DFT results

Within DFT (LDA), a CoPZr2(010) slab in P21/m, #11 (film 7.3 angstroms in thickness) is found to have a near-Fermi-level density of states (DOS, window half-width ≈ 0.2 eV) of 0.909 states/eV per atom.

Within TPSS, an aluminum-for-germanium substitution (Al_Ge) (site 2 of 2) in Ge3N8Zr3 in C2, #5 (1 out of 6) is found to have a total magnetic moment per cell of 1 μB and a maximum spin magnetic moment on a single atom of 0.118 μB.

Within HSEsol, 2H-SnS2 in P-3m1 is found to have a computed minimum direct energy gap of 2.605 eV. Experimentally, it has a smallest direct gap of 2.88 eV (optical measurement).

Within PW91, the (001) surface of NiAl2 in Immm (4.0 Å film) is found to have a near-Fermi-level density of states (DOS, window half-width ≈ 0.2 eV) of 0.787 states/eV per atom.

Within PET-OMat-S (machine-learned potential), a neutral interstitial hydrogen atom (H_i) in C2GePb in P-4m2, #115 (32 atoms per supercell, pure elements as reference) is found to have a formation energy E_f of 0.71 eV.

Within PBE+D3(BJ), neutral antisite tellurium on the bismuth sublattice (Te_Bi) (site 3 of 4) in Bi4Sb2SeTe5 in P3m1, #156 (36 atoms/cell) is found to have an average displacement of first-nearest-neighbor atoms away from the defect site of -0.020 Å and a maximum host-atom displacement Δr_max of 0.067 Å.

Within DFT-PBE, a neutral antimony-site vacancy (V_Sb) in PbSb2O6-type strontium metaantimonate in P-31m, #162 (27 atoms per supercell, pure elements as reference) (remark: doubtful: it includes the strain energy of another functional's geometry) is found to have a formation energy E_f of 12.68 eV.

Mg5Zn3 in Amm2, #38 was studied in DFT-PBE, where its bulk modulus equals 45 GPa.